Computed values

Compound & Space group & Case & Theory & Atomic volume [Å³/atom] & expt. \\
\hline
Hf6RhPb2 & P-62m & - & DFT (PBEsol) & 21.1 & - \\
Mg₂YAsO₆ & R3, No. 146 & R3 ordering, 23% unlike pairs & HSE06 hybrid DFT & 10.6 & - \\
SrNb₆O₁₆ & Amm2, No. 38 & - & r²SCAN+rVV10 & 12.8 & - \\
TaNi₆Ga & P4/mmm, No. 123 & - & MACE-MPA-0 (machine-learned potential) & 11.9 & - \\
CaRh3Ge2 & P6/mmm & -3% uniaxial strain along [0001] & OFR2 & 16.7 & - \\
Ga₅Sb₂AsTe₃ & Pmm2, No. 25 & - & PET-OMAD-S (machine-learned potential) & 28.5 & - \\
Eu2AuGe & Fm-3m & - & DFT (PBEsol) & 24.2 & - \\
In₄PBi₂Sb & I4̄, No. 82 & - & PET-OMAD-S (machine-learned potential) & 33.4 & - \\
ScTe & P63/mmc & - & r2SCAN meta-GGA & 25.5 & volume 24.71 Å³/atom (293 K, diffraction) \\
tetragonal yttrium dicarbide & - & - & HISS & 13.8 & volume 13.95 Å³/atom (diffraction) \\
Y₃Hg₂Al₇ & R3̄m, No. 166 & - & vdW-DF2 & 21.6 & - \\
BaIr2Tl5 & Immm & at 1.5 GPa & DFT (PBEsol) & 24.6 & - \\
Sr₂CdGeN & P2₁/m, No. 11 & -2% biaxial strain parallel to (001) & r2SCAN meta-GGA & 24.4 & - \\
V₈CrTa & C2/m, No. 12 & - & DFT (PBEsol) & 13.2 & - \\
Pb3WO6 & Fm-3m & at 3 GPa & DFT (PBEsol) & 15.3 & - \\
BaZn₂Si & P6₃/mmc, No. 194 & - & BEEF-vdW & 24.3 & - \\
B2Se3 & P3121 & - & MACE-MPA-0+D3(BJ) (machine-learned potential) & 21.3 & - \\
PbCd4S3Se2 & Imm2 & - & r2SCAN meta-GGA & 28.6 & - \\
Ti₂Nb₂CoAl₇ & Imm2, No. 44 & - & r2SCAN meta-GGA & 15.4 & - \\
KAlSnPbO₆ & R3, No. 146 & - & DFT-LDA & 12.4 & - \\
SnNiIn₂ & P3m1, No. 156 & - & rSCAN & 22.2 & - \\
TiNb₃S₄Se₄ & P3m1, No. 156 & P = 1.5 GPa & rVV10 & 20.8 & - \\
BaP₂O₄H₄ & Ccce, No. 68 & [001] axis strained uniaxially by +1% & r²SCAN+D3(BJ) & 13.0 & unstrained BaP2O4H4 (Ccce): volume 13.64 Å³/atom (296 K, diffraction) \\
Mn₂CrS₆ & C2/m, No. 12 & - & rev-vdW-DF2 & 16.9 & - \\